First-principles data

Compound	Symmetry	Case	Method	Remark	Result	experimental value
Hf2 Mn1 O6 Zn1	R3	at the lattice parameters of MnZnTi2O6	PBE	-	maximum atom-resolved spin moment 4.378 μ_B	-
TaVO$_{5}$	P2/m, No. 10	-	MACE-MPA-0 (machine-learned potential)	-	average volume per atom 12.0 Å3/atom	TaVO5 (Pnma): volume 16.19 Å³/atom (diffraction)
CdPbSe2	P-6m2	-	revTPSS	-	DOS within ~0.2 eV of E$_{F}$ 0.298 states/eV per atom	-
BaMgC$_{2}$O$_{6}$	R$\bar{3}$m, No. 166	geometry optimized from trigonal R32	LDA	-	computed lowest direct band-gap energy E$_{dir}$ 4.102 eV	-
Ag$_{2}$H$_{2}$OTe	Pm, No. 6	-	PBE	doubtful: so small a gap may close between the k-points	computed band gap 0.04 eV	-
ordered Hf$_{0.75}$Zr$_{0.25}$	Pmm2, No. 25	under biaxial strain of +2.4% in the (010) plane, other dimensions fixed	PBEsol	-	lowest Γ-point phonon frequency excluding acoustic modes (imaginary reported as negative) 61.38 1/cm	-
CdTe	-	-	PET-OMAD-S (machine-learned potential)	without LO-TO splitting	highest Γ-point phonon frequency 143 1/cm	highest zone-centre phonon 141 cm⁻¹ (Raman scattering)
ScYAl$_{2}$N$_{4}$	Pm, No. 6	-	PET-OMat-S (machine-learned potential)	without LO-TO splitting	highest Γ-point phonon frequency 699 1/cm	-